ScInN2 [C2/m] by MACE-MPA-0 (machine-learned potential) -> bulk modulus K 162 GPa
Fe₃NiAu₄ intermetallic [No. 10] by PET-OMat-S (machine-learned potential) -> bulk modulus K 140 GPa
MgCdIn4O8 [F-43m] by SevenNet-l3i5 (machine-learned potential) -> bulk modulus K 134 GPa
FePd₂Ni₄ intermetallic [No. 12] by EAM (force field) -> bulk modulus K 152 GPa
ordered Mg₀.₂₅Cd₀.₇₅O [No. 221] by DFT (PBEsol) -> bulk modulus K 148 GPa
GeMg₂O₆Ti [No. 146] by rigid-ion Morse (force field) -> bulk modulus K 175 GPa
RuRhAl₂ intermetallic [No. 123] by DFT (PBEsol) -> bulk modulus K 217 GPa
MgCd2Pr [Fm-3m] by DFT (PBE) -> bulk modulus K 48 GPa
Sn4S5Se3 [R3m] by PET-OMat-S (machine-learned potential) -> bulk modulus K 36 GPa
ordered In₀.₂₅Al₀.₇₅As₀.₂₅Sb₀.₇₅ [No. 160] by PET-OMat-S+D3(BJ) (machine-learned potential) -> bulk modulus K 52 GPa
Li2AgIn2 [R3m] by PET-MAD-S 1.6 (machine-learned potential) -> bulk modulus K 46 GPa
ordered In₀.₅Ga₀.₅P₀.₂₅Sb₀.₅As₀.₂₅ [No. 1] by PET-MAD-S 1.6+D3(BJ) (machine-learned potential) -> bulk modulus K 56 GPa
BaO₆SbSrV [No. 216] by PET-OMat-S (machine-learned potential) -> bulk modulus K 152 GPa
Ti3Sn2Sb2 [C2/m] by SevenNet-l3i5 (machine-learned potential) -> bulk modulus K 65 GPa
MoP₂ (molybdenum phosphide) [No. 12] by MACE-MPA-0 (machine-learned potential) -> bulk modulus K 167 GPa; vs measured: MoP2 (Cmc21): bulk modulus 238 GPa (equation-of-state fit to compression data)
Ru2GeSi [P21] by PET-OMAD-S (machine-learned potential) -> bulk modulus K 184 GPa
ordered Al₀.₈₇₅In₀.₁₂₅P₀.₂₅As₀.₂₅Sb₀.₅ [No. 8] by PET-OMat-S+D3(BJ) (machine-learned potential) -> bulk modulus K 63 GPa
ordered MoAs₀.₅P₀.₅ [No. 31] by SevenNet-0 (machine-learned potential) -> bulk modulus K 174 GPa
Co₂PdNi₂ intermetallic [No. 107] by EAM (force field) -> bulk modulus K 168 GPa
HfTi₂N₃ (hafnium titanium nitride) [No. 164] by PET-OMAD-S (machine-learned potential) -> bulk modulus K 254 GPa
GeSeSn₂Te₂ [No. 156] by PET-MAD-S 1.6 (machine-learned potential) -> bulk modulus K 28 GPa
TiNbGe₄ (titanium niobium germanide) [No. 22] by PET-OMat-S (machine-learned potential) -> bulk modulus K 125 GPa
MnZnSe₂ (manganese zinc selenide) [No. 164] by DFT (PBEsol) -> bulk modulus K 70 GPa; vs measured: Zn0.5Mn0.5Se (alloy): bulk modulus 55 GPa (ultrasonic)
LaSi2TaO8 [I-4m2] by MACE-MPA-0+D3(BJ) (machine-learned potential) -> bulk modulus K 190 GPa